| Crystal | Symmetry | expt. | Theory | Bulk elastic modulus [GPa] |
|---|---|---|---|---|
| orthorhombic calcium zirconate | Pnma, orthorhombic | bulk modulus = 154 GPa (high-pressure diffraction) | LDA | 173 |